compound & space group & case & functional & resistivity from phonons at 300 K (in the basal plane) [μΩ cm] & resistivity from phonons at 300 K (along c) [μΩ cm] & electron-phonon coupling constant λ & electrons' mean free path at 300 K [nm] & measured \\
\hline
Zn2Pt2Ge & #164 & - & DFT (r2SCAN) & 14.75 & 33.05 & 0.593 & 6.349 & - \\
HfTiN2 & I41/amd & - & DFT (r2SCAN) & 25.03 & 32.95 & 1.023 & 2.731 & - \\
AlB2-type NbB2 & #191 & - & DFT (PBEsol) & 8.572 & 8.314 & 0.683 & 7.735 & resistivity 12 μΩ cm (293 K), resistivity 12 μΩ cm (C32, hexagonal), electron–phonon coupling constant 0.36 (polycrystal, by McMillan's formula, McMillan formula from calorimetric Tc and Debye temperature) \\
MgPt4ZnSb & P4/mmm & - & DFT (r2SCAN) & 6.437 & 4.537 & 0.210 & 24.30 & - \\
Rh3Ca2As & #166 & - & DFT (r2SCAN) & 34.27 & 26.55 & 0.420 & 5.981 & - \\
TiNbV2N4 & P3m1 & - & DFT (r2SCAN) & 86.69 & 20.31 & 0.742 & 3.244 & - \\
PdCoO2 & #166 & on the lattice of RhPdO2 & DFT (r2SCAN) & 11.66 & 1032 & 0.137 & 15.36 & unstrained PdCoO2 (R-3m): resistivity 1070 μΩ cm (single crystal, along c, 300 K); unstrained PdCoO2 (R-3m): resistivity 3.05 μΩ cm (in the basal plane, 295 K, ion-beam-patterned bars) \\
ZnMoNb2 & #123 & - & DFT (r2SCAN) & 16.69 & 21.59 & 0.275 & 9.670 & - \\